Calculated properties

YCu3AgBe (R3m) by DFT-r2SCAN -> average volume per atom 14.3 Å3/atom
beta-N₄Si₃, no spin by DFT-r2SCAN -> average volume per atom 10.4 Å3/atom [expt.: N4Si3 (P63/m): volume = 10.39 Å³/atom (150 K, diffraction)]
dry ice (CO₂), no spin by r2SCAN+rVV10 -> average volume per atom 13.4 Å3/atom [expt.: CO2 (Pa-3): volume = 14.82 Å³/atom (150 K, diffraction)]
orthorhombic antiperovskite Ca₃OSi (Pnma, No. 62) by DFT-r2SCAN -> average volume per atom 20.8 Å3/atom [expt.: volume = 20.98 Å³/atom (diffraction)]